Computed values

[RPBE] (112) BiAuPd6 surface (P4/mmm): adsorption energy of O by RPBE = 1.81 eV, adsorption energy of OH by RPBE = 0.84 eV, adsorption energy of O less that of OH by RPBE = 0.98 eV
[RPBE] (116) Ga2Ti surface (I4_1/amd): adsorption energy of H by RPBE = -0.32 eV, adsorption energy of N by RPBE = -1.10 eV, adsorption energy of H less that of N by RPBE = 0.79 eV
[GGA-PBEsol] NbN on eight Al–N bilayers on GaN at a strain of −1.9%, with In incorporated in channel plane 3 (remark: planes in order from the GaN): sheet density = 21.6 10¹²/cm², mean barrier height = 1.74 eV, least buckling of a nitride plane = 0.59 Å, depth of the electron gas = 5.71 Å, subband splitting = 1.14 eV
[r²SCAN] Ca6AlSbO2 (Fm-3m), (211) surface: surface energy = 0.91 J/m2
[DD-RSH-CAM with spin-orbit coupling] wurtzite ZnS: calculated band gap = 4.12 eV [measured: band gap 3.91 eV (2H, 2 K, gap at Gamma)]
[CCSD(T) embedded in MP2] GeH3AsH2/Ge(100) (Ge–Ge dimer site): binding energy of the intact molecule = 0.816 eV, barrier to moving the hydrogen = 0.530 eV, binding energy of the split molecule = 2.42 eV, energy released on splitting = 1.60 eV
[r²SCAN] BaZn2F6 (P-31m): density = 4.57 g/cm³, energy above competing phases = 24 meV/atom, cohesive energy = 4.26 eV/atom
[HSE] AlLiS2 (P3m1): calculated band gap = 2.68 eV
[our DFT code (PBEsol)] GaN defect with Δn_Be = +3, Δn_H = +2 and Δn_Ga = −3 (q = −1, config. 780939): energy from the start = -1.12 eV
[r²SCAN] (201) PtOsSi surface (Pnma): surface energy = 2.21 J/m2
[GGA-PBE] Os2BaP2 (I4/mmm): density = 9.47 g/cm³, energy above competing phases = -107 meV/atom, cohesive energy = 5.82 eV/atom, states at Fermi level = 0.39 per eV per atom
[our DFT code (PBEsol)] BN: monolayer hexagonal BN with 1 B, 1 F and 1 O added, and 2 N removed, structure 972642: energy from the start = 0.65 eV
[r²SCAN] NpAsSe (P2_1/m): volume = 23.7 Å³/atom
[r²SCAN] Al2Tc2GeSi (Pc): density = 7.07 g/cm³, cohesive energy = 5.24 eV/atom
[our DFT code (r²SCAN)] GaAs–AlAs alloy (40% AlAs) doped with Zn to 10^18 cm⁻³ and grown at 650 °C at anion share 0.3 (remark: in holes, at the solubility limit): log10 of the doping limit per cm³ = 19.55
[r²SCAN] SnTi3N2 (P6_3/mmc): elongation of the equilibrium shape = 1.18, flatness of the equilibrium shape = 1, share of the equilibrium shape on its main form of face = 65 %, mean surface energy of the equilibrium shape = 1.40 J/m², formation energy of a 5 nm particle = -1.257 eV per atom, sphericity of the equilibrium shape = 0.92
[r²SCAN] V3NiS6 (P-1): largest atomic moment = 1.49 μB, magnetisation = 0.21 T, size of the spin polarisation at Fermi level = 100 %
[TASK] Li2MoO4 (Fd-3m): calculated excess of the least direct gap over the band gap in TASK = 0.07 eV
[VASP (PBEsol)] GaSb with 10^18.5 zinc dopant atoms per cubic centimetre, synthesized at 700 °C with the anion share set to 0.85: log10 of the holes per cm³ = 19.30, acceptor level = 0.0105 eV, supersaturation = -0.976 eV
[r²SCAN+rVV10] RuCa (P4/mmm): volume = 19.6 Å³/atom
[VASP (PBEsol with hybrid band edges)] CdTe with 10^20.2 sodium dopant atoms per cubic centimetre, synthesized at 700 °C with the anion share set to 0.1 (remark: an upper limit): log10 of the holes per cm³ = 0.0000
[r²SCAN+rVV10] spinel SnInCuS4 (Imma): formation energy = -0.61 eV/atom
[r²SCAN] Na3O3N (P-42_1m): volume = 13.3 Å³/atom
[GGA-PBE] Sn2Au10Ba5Cs2 (R-3m): formation energy = -0.64 eV/atom
[HSE] Sc2Sr3Ge3O12 (Ia-3d): calculated least direct gap = 5.24 eV
[r²SCAN] SiC: 4H-SiC with 3 C and 1 H added, and 1 Si removed, in charge state +1, structure a1c6fc: energy from the start = -11.51 eV
[HSE] orthorhombic InAgS2: calculated least direct gap = 1.61 eV [measured: band gap 1.98 eV (300 K, polarized electroreflectance)]
[RPBE] Na3POS3 (R3m), compare: structure: volume in RPBE = 21.28 Å³ per atom, formation energy in RPBE = -1.146 eV per atom [measured: Na3POS3 (Cmc21): volume 20.36 Å³/atom (diffraction)]
[r²SCAN+rVV10] Th2Ge2Sb (I4/mmm): formation energy = -0.82 eV/atom
[rev-vdW-DF2] (20-1) BaTeI surface (C2/m): surface energy = 0.23 J/m2
[HSE] CuAsSe2 (Pnma): calculated band gap = 0.92 eV
[GGA-PBE] oxygen-bridged dimer HO–Si(NH)–O–Si–CN at a strain of −1%: strain and crowding energy = 0.72 eV per dimer, ionisation energy = 6.16 eV